Calculated properties

DFT (r2SCAN) run on La2RuB10 (Pbam) finished: volume = 11 Å³/atom
DFT (r2SCAN) run on PdGeTe (F-43m) finished: volume = 22 Å³/atom
DFT (r2SCAN) run on Pd6Ag5Ga (Immm) finished: volume = 16 Å³/atom
DFT (r2SCAN) run on CrNi₃Pd (P1̄) finished: volume = 12 Å³/atom
DFT (r2SCAN) run on FeCo₂Pt₅ (Pbam) finished: volume = 14 Å³/atom
DFT (r2SCAN) run on CsAsO3 (P21/c) finished: volume = 20 Å³/atom
r²SCAN+rVV10 run on C₂₈H₂₄Cl₂CuN₁₆O₈ (P1̄) finished: volume = 10 Å³/atom
DFT (r2SCAN) run on Ga₃V₈Mo₄S₂₄ (P1) finished: volume = 18 Å³/atom
DFT (r2SCAN) run on Eu₂Au₃In₄ (P6̄2m) finished: volume = 24 Å³/atom [measured: volume 24.29 Å³/atom (diffraction)]
DFT (r2SCAN) run on CaZn₁₃ (Fm3̄c) finished: volume = 16 Å³/atom
DFT (r2SCAN) run on SrMgPd₂ (R3̄m) finished: volume = 23 Å³/atom
DFT (r2SCAN) run on V₁₂Ga₃Si (Pmmm) finished: volume = 13 Å³/atom